DFT results

PBEsol run on In3PAs2(110) surface (#20), 5.7 Å thick film finished: calculated lowest direct bandgap = 1.237 eV [measured: bulk In3PAs2 (alloy, F-43m): band gap 0.7 eV (0 K, transmission edge and photoluminescence)]
PBE run on In3Al2As5 (#8), neutral V_As center (site 1 of 5), relative to the pure elements, supercell of 30 atoms finished: E_f = 2.67 eV
PBE run on Ba4Zn3CdO4Se4 (#6) finished: mass per unit volume = 5.453 g/cm3, nearest-neighbor distance averaged over all atoms = 2.315 angstrom, unit-cell edge length a = 7.200 angstrom, unit-cell edge length b = 3.840 angstrom, lattice parameter c = 13.67 angstrom, conventional unit cell angle β = 94.00 °
LDA+U run on brucite-type H2FeO2, 2D form, 1L (remark: doubtful: the run may have ended in a false, metastable or unconverged electronic or spin state) finished: largest local magnetic moment (spin contribution) = 3.533 μ_B
WC run on Cd2AsPSe6, neutral Se_Cd center (site 2 of 2) in a sheet, relative to the pure elements, supercell of 30 atoms (remark: doubtful: it includes the strain energy of another functional's geometry) finished: E_f = 2.45 eV
PBEsol run on PbSi5 (C2/m), (110) surface, 3.9 Å film finished: WF = 4.46 eV
HSE06 run on CdZnTe2(11-20) surface (#156), 4.4 Å thick film finished: calculated lowest direct bandgap = 3.292 eV
SevenNet-l3i5 (machine-learned potential) run on Ir3Ni2 (C2/m) (remark: without LO-TO splitting) finished: top zone-centre optical mode = 249 cm-1
PBE run on AlN(11-20) surface, 7.8 Å thick film finished: ionisation energy = 5.65 eV [measured: AlN (P63mc): ionisation energy 9.5 eV (air-exposed epitaxial film, unchanged after sputter and anneal, synchrotron ARUPS)]
r2SCAN run on AlBP2(100) surface (#12), 17.7 Å thick film finished: WF = 5.32 eV
PBE+D3(BJ) run on Hf2ZrSe4Te2 (#12) finished: volume = 26.0 Å³/atom
PBEsol run on MgAl2O4 spinel (#227) finished: volume = 9.6 Å³/atom [measured: volume 9.87 Å³/atom (diffraction)]
PBEsol run on 4H-SiC (P63mc), Al substituting for Si (site 1 of 2), under +1% of biaxial strain in the (0001) plane, 1 in 16 finished: substitutional energy = 1.74 eV
PET-OMat-S (machine-learned potential) run on HfZrTi3MoN6 (Cm) finished: enthalpy of formation = -1.53 eV/atom
PBEsol run on Fe2CoAl(110) surface (#123), 7.7 Å thick film finished: E_surf = 2.35 J m-2
r2SCAN run on anatase HfO2 (#141) finished: calculated band gap = 5.04 eV [measured: HfO2 (amorphous): band gap 5.7 eV (electron energy loss spectroscopy)]
r2SCAN run on Zn2SSe(010) surface (#8), 9.7 Å thick film finished: E_vac − E_CBM = 3.43 eV
optB88-vdW run on Sc (Fm-3m) (remark: doubtful: the k-mesh, or the interpolation on it, may be too coarse) finished: density of states within about 0.4 eV of the Fermi energy = 1.780 states/eV per atom
PET-MAD-S 1.6 (machine-learned potential) run on Ga5AlP3As3 (#6) finished: volume = 21.5 Å³/atom
SevenNet-l3i5 (machine-learned potential) run on Cs2O (#166) finished: volume = 39.2 Å³/atom [measured: volume 33.10 Å³/atom (diffraction)]
PBE run on cubic ZnS finished: calculated band gap = 2.02 eV [measured: band gap 3.6 eV (sphalerite, at Γ)]
MACE-MPA-0 (machine-learned potential) run on Ba3B6Sn2O16 (P-1) finished: enthalpy of formation = -2.57 eV/atom
PBE run on Sc2Co(101) surface (#140), 4.2 Å thick film finished: WF = 3.21 eV
MACE-MPA-0 (machine-learned potential) run on CaF2-type CoSi2(111) surface, 6.1 Å thick film finished: E_surf = 1.47 J m-2